Simulation summary

crystal & space group & system & theory & remark & result & observed \\
\hline
PtAg$_{3}$Yb$_{4}$Sb$_{4}$ & P$\bar{4}$3m, No. 215 & - & PET-OMat-S (machine-learned potential) & - & volume 24.8 A^3/atom & - \\
ScZrRu2 & Fm-3m & - & r2SCAN & - & density of states within about 0.2 eV of the Fermi energy 0.400 states/eV per atom; average electron speed at the Fermi level 7.151 10⁵ m/s; free-carrier plasma energy averaged over all directions 5.930 eV; direction-averaged ρλ 10.96 10⁻¹⁶ Ω m² & - \\
Sn$_{3}$RhIr$_{2}$Mg$_{3}$ & P$\bar{6}$2m, No. 189 & - & r2SCAN+SOC & - & formation energy per atom -0.40 eV/atom & - \\
2H-MoTe$_{2}$ & P6$_{3}$/mmc, No. 194 & +1.5% [1$\bar{1}$00] uniaxial strain & HSE06 & - & calculated lowest direct bandgap 1.342 eV & unstrained MoTe2 (P63/mmc): smallest direct gap 1.06 eV (spectroscopic ellipsometry) \\
RhIr$_{2}$Ta$_{3}$Zr$_{6}$ & Cmmm, No. 65 & - & PBEsol & - & density of states within about 0.4 eV of the Fermi energy 0.898 states/eV per atom; largest normal-mode wavenumber at the simulation cell's Brillouin-zone center 217.2 cm⁻¹; enthalpy of mixing ΔH$_{mix}$ from the P4/mmm end members Zr$_{2}$TaRh and Zr$_{2}$TaIr -4.422 meV/atom & - \\
HfLu$_{2}$O$_{5}$ & Cmcm, No. 63 & - & PBEsol & - & reciprocal of the direction-averaged inverse hole effective mass 1.588 mₑ; modulus of rigidity (Hill average) 56.79 GPa; Young's modulus (Voigt–Reuss–Hill average) 152.3 GPa; Voigt-Reuss-Hill Poisson ratio ν$_{VRH}$ 0.341; v$_{L}$ (polycrystal) 5.224 km/s & - \\
GeClBr & Pmn21 & - & LDA & - & volume 26.1 A^3/atom & - \\
TiSc$_{2}$SiC & P4/mmm, No. 123 & at the lattice parameters of Sc$_{2}$TiGaC & PBEsol & - & density of states within about 0.2 eV of the Fermi energy 0.663 states/eV per atom & - \\
PbFe$_{6}$Si & P4/mmm, No. 123 & - & AM05 & - & magnetic moment 1.45 Bohr magnetons per atom & - \\
LiSrO$_{2}$ & P4/mmm, No. 123 & - & PBEsol+D3(BJ) & - & calculated bandgap energy 0.00 eV & - \\
ZrTi3S8 & R-3m & - & TM & - & calculated bandgap energy 0.00 eV & - \\
AlRhRuTi & P4mm, No. 99 & - & r2SCAN & - & length of lattice vector a 3.051 Å; cell length c 5.988 Å; density ρ 8.306 g/cm³; average distance from each atom to its closest neighbor 2.609 Å & - \\
La4NAsSb2 & P2/m & - & r2SCAN & - & mean distance between the nitrogen site and the 6 closest atoms 2.871 Å & - \\
PdV$_{4}$ & Fmmm, No. 69 & - & HSE03 & - & calculated bandgap energy 0.00 eV & - \\
MgNa$_{2}$SiS$_{4}$ & I$\bar{4}$2m, No. 121 & - & vdW-DF2 & without LO-TO splitting & highest Γ-point phonon frequency 470 cm⁻¹ & - \\
NaLi2Sb & R3m & on the lattice of NaLi2As & r2SCAN & - & calculated lowest direct bandgap 0.621 eV & - \\
ordered Ga$_{0.2}$Al$_{0.8}$As & I$\bar{4}$m2, No. 119 & - & PBEsol & - & reciprocal of the direction-averaged inverse hole effective mass 0.203 mₑ; modulus of rigidity (Hill average) 40.14 GPa; Young's modulus (Voigt–Reuss–Hill average) 101.5 GPa; Voigt-Reuss-Hill Poisson ratio ν$_{VRH}$ 0.264; Vickers hardness H$_{V}$ from an empirical formula 6.061 GPa & - \\
Sn$_{8}$PdCu & C222, No. 21 & - & SevenNet-l3i5 (machine-learned potential) & - & modulus of rigidity (Hill average) 8.44 GPa; Young's modulus (Voigt–Reuss–Hill average) 23.99 GPa; Voigt-Reuss-Hill Poisson ratio ν$_{VRH}$ 0.421; v$_{L}$ (polycrystal) 2.864 km/s; transverse wave speed c$_{T}$ in a polycrystalline solid 1.060 km/s; Debye temperature from elastic constants 122.9 K & - \\
ScInGa2N4 & I-4 & - & r2SCAN & - & static dielectric constant κ 11.3 & - \\
In$_{3}$BP$_{3}$As & R3m, No. 160 & - & SevenNet-0 (machine-learned potential) & - & bulk modulus B 57 GPa & - \\
wurtzite BeO & P63mc & +1.8% shear strain between [11-20] and [0001] & r2SCAN & - & strain energy 1.022 meV/atom; shearing stress 2.638 GPa & - \\
PtNi3O6 & R3 & - & r2SCAN & - & formation energy per atom -0.96 eV/atom & - \\
MoScN$_{3}$ & Cmcm, No. 63 & at the lattice parameters of YMoN$_{3}$ & PET-OMAD-S (machine-learned potential) & without LO-TO splitting & highest Γ-point phonon frequency 860 cm⁻¹ & - \\
TiN & Pm-3m & - & PBEsol & - & volume 11.4 A^3/atom & TiN (Fm-3m): volume 9.49 Å³/atom (diffraction) \\
IrNbW$_{2}$ & P4$_{2}$/mmc, No. 131 & - & r2SCAN & - & formation energy per atom -0.17 eV/atom & - \\
ZnRb$_{2}$O$_{2}$ & I4/mmm, No. 139 & - & OFR2 & - & reciprocal of the direction-averaged inverse hole effective mass 2.160 mₑ & - \\
ordered CdS$_{0.6}$Se$_{0.4}$ & I$\bar{4}$m2, No. 119 & - & optB86b-vdW & - & calculated bandgap energy 0.68 eV & - \\
tetragonal Fe$_{2}$B & I4/mcm, No. 140 & - & HSE03 & - & lowest optical phonon frequency at Γ (imaginary shown as negative) -144.6 cm⁻¹ & - \\
Sb$_{2}$CrO$_{2}$Te$_{3}$ & I4/mmm, No. 139 & at the lattice parameters of Sb$_{2}$CrO$_{2}$Se$_{3}$ & r2SCAN & - & magnetic moment 0.39 Bohr magnetons per atom & - \\
GaRhSr$_{2}$ & R3m, No. 160 & - & r2SCAN & doubtful: two programs disagree under PBEsol & cell length c 24.78 Å & - \\
Ta$_{2}$SrS$_{5}$O & Cm, No. 8 & - & r2SCAN & - & lowest optical phonon frequency at Γ (imaginary shown as negative) -46.40 cm⁻¹; mean high-frequency relative permittivity 7.166; direction-averaged n(0) 2.677 & - \\
Sr2BiSbO6 & R-3 & - & SevenNet-l3i5 (machine-learned potential) & - & modulus of rigidity (Hill average) 47.76 GPa; Young's modulus (Voigt–Reuss–Hill average) 126.4 GPa; c$_{11}$ 208.5 GPa; c$_{12}$ 100.6 GPa; c$_{13}$ 74.08 GPa; c$_{33}$ 171.8 GPa & - \\